First-principles data

crystal  space group  case  functional  volume [Å³ per atom]  experimental value
tetragonal NaAu2P  #141  -  r2SCAN+rVV10  21  -
cubic ZrH  #200  no spin  r²SCAN  12  ZrH (P42/mmc): volume = 13.01 Å³/atom (diffraction)
rhombohedral Mn2O3  #148  -  r2SCAN+U  11  Mn2O3 (Ia-3): volume = 10.45 Å³/atom (diffraction)
AgCuCl2  P3m1  -  r2SCAN+rVV10  20  -
rhombohedral ordered MnGe0.5Si0.5Te3  #146  -  r²SCAN  30  -
AgBeBO3  P21  -  r2SCAN+rVV10  10  -
α-GeTe  R3m  -  r2SCANh  28  GeTe (Fm-3m): volume = 27.16 Å³/atom (diffraction)
tetragonal Mn5Ga3  #123  -  r²SCAN  14  -
rhombohedral KTlMnCl6  #146  -  r2SCAN+U  28  -
cubic Mo3GaC  #221  -  r²SCAN  14  -
tetragonal (AsCl4)(BCl4)  #111  -  r2SCAN+D4  28  -
orthorhombic CsCoVF6  #74  -  r2SCAN+U  16  -
orthorhombic RaAg2SnTe4  #23  -  r2SCAN+rVV10  35  -
trigonal Ge2Sb2Te5  -  -  r2SCAN+rVV10  30  -
Cs2BiTaO6  Fm-3m  -  r2SCAN+rVV10  15  -
tetragonal LiBePO4  #82  -  r2SCAN0  10  -
P2S6Br2  Aea2  -  r2SCAN+D4  32  -
orthorhombic NaBF4  #31  -  r²SCAN  12  NaBF4 (Cmcm): volume = 12.11 Å³/atom (diffraction)
triclinic Na3Ni11Co3O28  #1  -  r2SCAN+rVV10  11  -
Ba3La4Bi6  R3  -  GGA-PBE  40  -
tetragonal CuCr2Se2SCl  #76  -  r²SCAN  19  -
NaNbSe2  P63/mmc  -  HSEsol  20  volume = 20.10 Å³/atom (diffraction)
monoclinic ordered TiSe0.5S1.5  #8  -  r2SCAN+rVV10  20  -
RbAg3S2  P-3m1  -  r²SCAN  29  RbAg3S2 (C2/m): volume = 23.08 Å³/atom (diffraction)